{"compound": "cubic SnOsNbLi", "space_group": "F4̄3m", "method": "SCAN", "mean atomic volume [Å^3/atom]": 15.6}
{"compound": "tetragonal BaLi₂SbP", "space_group": "I4mm", "method": "PBEsol", "ΔEf [eV/atom]": -0.80}
{"compound": "tetragonal Tl₂SeI₄", "space_group": "I4/mmm", "method": "LDA (VWN)", "reciprocal of the direction-averaged inverse hole effective mass [m_0]": 0.821}
{"compound": "tetragonal InSc₂ZnN", "space_group": "P4/mmm", "method": "PBEsol", "density [g/cc]": 5.800, "⟨dNN⟩ [angstrom]": 2.337, "unit cell dimension a [angstrom]": 4.365, "unit cell dimension c [angstrom]": 4.269, "mean Zn-site bond distance (CN = 2) [angstrom]": 2.134}
{"compound": "YIn3GaN5", "space_group": "R3m", "method": "AM05", "reciprocal of the direction-averaged inverse hole effective mass [m_0]": 0.445}
{"compound": "orthorhombic magnesium silicon diphosphide", "space_group": "Pna2₁", "method": "HSE06", "mean atomic volume [Å^3/atom]": 20.9, "expt.": "MgSiP2 (I-42d): volume 20.65 Å³/atom (diffraction)"}
{"compound": "orthorhombic WFeB₄", "space_group": "Immm", "method": "PBEsol+SOC", "mean density of states in a window of roughly ±0.2 eV centred on EF [states/eV per atom]": 0.556, "largest local magnetic moment (spin contribution) [Bohr magnetons]": 2.082, "magnitude of the largest atomic orbital magnetic moment [Bohr magnetons]": 0.013}
{"compound": "orthorhombic GaTi₅", "space_group": "Cmmm", "method": "HSE06", "mean density of states in a window of roughly ±0.4 eV centred on EF [states/eV per atom]": 0.840}
{"compound": "tetragonal InZn₂YMg", "space_group": "I4̄m2", "method": "r2SCAN+SOC", "mean atomic volume [Å^3/atom]": 20.8}
{"compound": "SnPt2S2Te2Se2", "space_group": "Cm", "method": "rVV10", "ΔEf [eV/atom]": -0.38}
{"compound": "LaY2LuO6", "space_group": "P3m1", "method": "r2SCAN", "mean atomic volume [Å^3/atom]": 14.0}
{"compound": "monoclinic HgCsBrICl", "space_group": "P2₁/m", "method": "PBEsol", "reciprocal of the direction-averaged inverse hole effective mass [m_0]": 1.158, "VRH shear modulus G [GPa]": 2.46, "VRH-averaged elastic modulus E [GPa]": 6.51, "maximum phonon frequency at Γ (simulation cell) [cm-1]": 232.6, "Poisson's ratio νH in the Hill approximation": 0.321, "longitudinal acoustic velocity (polycrystalline average) [km s⁻¹]": 1.433}
{"compound": "trigonal InLaSi₂", "space_group": "P3̄m1", "system": "under biaxial strain of -4.5% in the (112̄0) plane", "method": "PBEsol", "mean atomic volume [Å^3/atom]": 21.9}
{"compound": "monoclinic Si₅C₂Ge₃", "space_group": "Cm", "method": "PBEsol", "remark": "without LO-TO splitting", "highest Γ-point phonon frequency [cm-1]": 742}
{"compound": "hexagonal SiSn", "space_group": "P6̄m2", "system": "under biaxial strain of +2% in the (0001) plane, other dimensions fixed", "method": "TM", "E_strained − E_unstrained [meV atom⁻¹]": 10.44, "mean in-plane stress σ∥ (positive = tensile) [GPa]": 2.986}
{"compound": "cubic HgNaRb₂F₆", "space_group": "Fm3̄m", "method": "HSE06", "remark": "doubtful: the average over energy may be far from the value at the Fermi level itself, and can even change the other way", "mean density of states in a window of roughly ±0.2 eV centred on EF [states/eV per atom]": 0.800}